DFT results

Q: What does r2SCAN meta-GGA give for CdBe3Te4 (space group P-43m)?
A: The energy of formation is -0.42 eV/atom.

Task: estimate the r2SCAN meta-GGA result for Na3Y4CuSe2S6 (space group Cm).
Answer: volume 23.1 Å³/atom

Q: What does r2SCAN meta-GGA give for the (110) surface of half-Heusler TaFeSb (space group F-43m) (no spin)?
A: The surface energy is 2.24 J/m2.

Q: What does r2SCAN+rVV10 give for CuAlS2 (space group P-4m2)?
A: The volume is 18.1 Å³/atom.
In the lab, CuAlS2 (I-42d) shows a volume of 18.57 Å³/atom (diffraction).

Task: estimate the r2SCAN meta-GGA result for PbBAsO5 (space group P31).
Answer: volume 12.8 Å³/atom

Q: What does r2SCAN meta-GGA give for the (211) Pt2Ga3Ge surface (space group Pn-3m)?
A: The surface energy is 1.16 J/m2.

Q: What does r2SCAN meta-GGA give for MoOsSi (space group Pnma)?
A: The density is 12.21 g/cm³, the energy above competing phases is 35 meV/atom, the cohesive energy is 6.42 eV/atom and the states at Fermi level is 0.54 per eV per atom.

Q: What does r2SCAN+rVV10 give for C2H6BPO3 (space group P3)?
A: The volume is 10.0 Å³/atom.